Si7C [Pmm2], in the Ge7C lattice by HSEsol → calculated smallest direct gap 0.419 eV
Cu-Fe-Pb compound CuFePb [P4/nmm] by rVV10 → V/N 17.6 A^3/atom
vacancy-ordered double perovskite cesium chloroplatinate, uniaxial ε_[110] = +1.6%, ε⊥ = 0 by GW (G0W0@r2SCAN) → calculated band gap 4.59 eV [observed: unstrained Cs2PtCl6 (Fm-3m): optical gap = 2.16 eV (powder)]
platinum telluride (Pt4Te) [P-42_1c] by r²SCAN → enthalpy of formation 0.05 eV per atom
PbSn2ZnTe4 [P4mm], at 2 GPa by r²SCAN → volumetric change -4.765 %
palladium zinc oxide (Pd3ZnO6) [Cmmm], ε_[010] = -0.5%, uniaxial by HSE06 → calculated band gap 1.17 eV
Y-Fe-Al compound Y3FeAl5 [P-62m] by SevenNet-l3i5 (machine-learned potential) (remark: not the ground state) → bulk modulus B0 70 GPa
CsNa2TaSe3O [Cm] by PBEsol → V/N 28.4 A^3/atom